Q: What does DFT (PBEsol) give for TaNb3C3 (No. 160) (+1.5% biaxial strain in the (0001) plane)?
A: The mean density of states in a window of roughly ±0.2 eV centred on E_F is 0.389 states/eV per atom.

Measurements on Al (Fm-3m) find a volume of 16.41 Å³/atom (diffraction).
Q: What does DFT (PBE) give for bcc Al?
A: The average volume per atom is 16.9 Å³ per atom.

Task: estimate the DFT (PBEsol) result for NiAuAg6In4 (No. 8) (+1% biaxial strain in the (010) plane).
Answer: average volume per atom 17.8 Å³ per atom

Task: estimate the PBE+D3(BJ)+SOC result for Sn3CGe2 (No. 119).
Answer: mean density of states in a window of roughly ±0.2 eV centred on E_F 0.150 states/eV per atom

Task: estimate the DFT (PBE) result for SnGeSSe3 (No. 156) (-1.6% biaxial strain in the (0001) plane) (remark: doubtful: the gap is so narrow that the bands may be crossed or inverted).
Answer: calculated energy gap 0.02 eV

Q: What does DFT (PBE) give for HfTa3Si4 (Pmmm) (remark: doubtful: it includes the strain energy of another functional's geometry)?
A: The ΔH_f is -0.27 eV/atom.

Task: estimate the DFT (PBE) result for Sc2AlN3 (C2/m).
Answer: ΔH_f -1.57 eV/atom

Q: What does DFT (PBE) give for W5Ge3 (No. 140)?
A: The average volume per atom is 15.4 Å³ per atom.